Simulation summary

| Formula | Symmetry | Case | Functional | Remark | Result | experimental value |
|---|---|---|---|---|---|---|
| γ-Y₂Si₂O₇ (010) surface | - | - | r2SCAN | - | ionization potential (IP) 6.7 eV | - |
| SnZnCu₂SeS₃ | Cm | - | r2SCAN | - | ΔH_f -0.5 eV per atom | - |
| AlSiCN | P3m1 | - | an optimally tuned hybrid | - | calculated VBM–CBM gap 4.9 eV | - |
| LiMnN₂ (lithium manganese nitride) | I4̄2d | - | r2SCAN | - | average volume per atom 11 Å³ per atom | - |
| A15 Nb₃Te | - | - | r2SCAN | - | average volume per atom 18 Å³ per atom | - |
| BaSeF | C2/m | - | r2SCAN, for its lowest face | - | γ_s 0.35 J/m²; ionization potential of the surface 4.34 eV | - |
| NiCu₂SiO₅ | C2/m | temperature: 300, mass of: Ni, mass: 300.0 | Boltzmann equation in r2SCAN+U, with Ni's mass set to 300 | without scattering by spins | lattice thermal conductivity along the b axis at 300 K (BTE, r2SCAN+U) with the atomic mass of one element modified 5.71 W/m·K; c-axis lattice thermal conductivity at 300 K from the Boltzmann transport equation in r2SCAN+U with the atomic mass of one element modified 6.75 W/m·K | - |
| Zn₄Sn₂O₁₀ | Imm2 | - | r2SCAN | - | bulk modulus 82 GPa | - |
| Bi₆WO₁₂ (bismuth tungsten oxide) | R3̄ | - | HSE06, of the electrons alone, at long wavelengths | - | birefringence 0.050; n 2.316 | - |
| Fe-Co-Ni compound FeCo₄Ni₄ | I4/mmm | - | r2SCAN | - | magnetic moment per atom 1.4 Bohr magnetons per atom | - |
| type-I clathrate Au₃Ba₄Si₂₀ | - | - | r2SCAN | - | average volume per atom 21 Å³ per atom | volume 20.96 Å³/atom (diffraction) |
| MnCoSi2 | P21 | - | r2SCAN | - | maximum magnetic moment on an individual atom 1.79 Bohr magnetons; magnetization 0.54 T; spin polarization ratio at the Fermi energy (absolute value) 68 %; FM stabilisation energy against the most favourable competing order 17 meV per magnetic atom | - |
| Co-Al compound CoAl₆ | Cmcm | (100) surface plane, spin-restricted | PBEsol | - | E_vac − E_F 4.2 eV | - |
| orthorhombic ZnSiN2 | Pna21 | carriers: holes | HSE06 | - | hole effective mass along the lightest direction (HSE06, no SOC) 0.57 mₑ; non-SOC HSE06 hole mass in the direction of largest mass 3.79 mₑ; assured hole density-of-states effective mass (HSE06, without SOC) 3.05 mₑ; valence-band N_v*K* (HSE06 hybrid functional, w/o SOC) 4.6; assured p-type complexity factor (non-SOC HSE06) 4.2; non-SOC HSE06 minimum direct energy separation between VB and VB−1 near the valence band top 0.00 eV | - |
| ordered Mg₀.₈Hg₀.₂S | C2/m | - | HSE06 | - | calculated VBM–CBM gap 2.9 eV | - |
| CuCd₂AlS₄ (copper cadmium aluminum sulfide) | I4̄ | - | Boltzmann equation in r2SCAN | - | relative coherence contribution to the lattice thermal conductivity at 300 K (BTE, r2SCAN) 1.89 %; κ_ph anisotropy ratio (max/min, 300 K, r2SCAN-BTE) 1.14; 300 K lattice thermal conductivity (LTC) in the lowest-κ direction from r2SCAN Boltzmann transport calculations 4.96 W/m·K; average frequency-normalised phonon linewidth at 300 K (Boltzmann transport, r2SCAN) 2.81 %; average lattice thermal conductivity at 300 K from the Boltzmann transport equation with r2SCAN 5.41 W/m·K | - |